DFT results

According to PBE, AlGaIn2O6 (space group R3) (under biaxial strain of +1.6% in the (0001) plane) has a lattice constant a of 5.343 Å, a lattice constant c of 13.62 Å, a density of 6.246 g/cm³, a mean distance to the nearest neighbour of 1.991 Å, a shortest distance from Ga to its first shell of neighbours of 1.981 Å and a longest distance from Ga to its first shell of neighbours of 2.156 Å.

At the rev-vdW-DF2 level, Sn2SbS2I3 (space group Cmcm) (+3% biaxial strain in the (010) plane) shows a lattice constant a of 4.408 Å, a lattice constant b of 13.74 Å, a lattice constant c of 16.51 Å, a density of 5.339 g/cm³, a mean distance to the nearest neighbour of 2.919 Å and a shortest distance from S to its first shell of neighbours of 2.629 Å. Experiment gives Sn2SbS2I3 (Cmcm) a = 4.275 Å (single crystal, single-crystal X-ray diffraction, on the paper's own axes). Experiment gives unstrained Sn2SbS2I3 (orthorhombic, Cmcm) a density of 5.44 g/cm³ (X-ray density).